Simulation summary

With r2SCAN, we obtain for InGa5AsSb5 (P3m1) a volume per atom of 29 A^3/atom.
With r2SCAN, we obtain for Al<sub>12</sub>Co<sub>3</sub>NiTa<sub>8</sub> (R-3m, #166) (at p = 5 GPa) a volume per atom of 14 A^3/atom.
With PBEsol, we obtain for Mg<sub>2</sub>O<sub>6</sub>TiZr (R3, #146) (biaxially strained by +1.2% in the (11-20) plane) a volume per atom of 11 A^3/atom.
With PBEsol, we obtain for BaSrIn4O8 (P-31m) a volume per atom of 17 A^3/atom.
Calculations on ClHgI<sub>3</sub>In<sub>2</sub>Pb (P1, #1) (Cm atomic arrangement with 42% mixed pairs) with r2SCAN yield a volume per atom of 36 A^3/atom.
With PBEsol, we obtain for CdNiOS (P4/nmm) a volume per atom of 15 A^3/atom.
Calculations on Co<sub>3</sub>MoRuTi (R3m, #160) with r2SCAN yield a volume per atom of 13 A^3/atom.
With PBEsol, we obtain for CsKNaYCl6 (F-43m) a volume per atom of 30 A^3/atom.
With PET-OMat-S (machine-learned potential), we obtain for HfInSe<sub>2</sub> (R-3m, #166) a volume per atom of 28 A^3/atom.
Calculations on Ca2MgPt4Ge3 (P-4m2) (-3% biaxial strain in the (110) plane) with PET-OMat-S (machine-learned potential) yield a volume per atom of 19 A^3/atom.
With PBEsol, we obtain for C<sub>4</sub>H<sub>12</sub>Cl<sub>2</sub>CoN<sub>20</sub> (P4nc, #104) a volume per atom of 10 A^3/atom. As measured, C4H12Cl2CoN20 (P4nc) has a volume of 10.23 Å³/atom (153 K, diffraction).
With PET-OMAD-S (machine-learned potential), we obtain for In<sub>3</sub>N<sub>2</sub>Sb (P31m, #157) (+2% [0001] uniaxial strain) a volume per atom of 21 A^3/atom.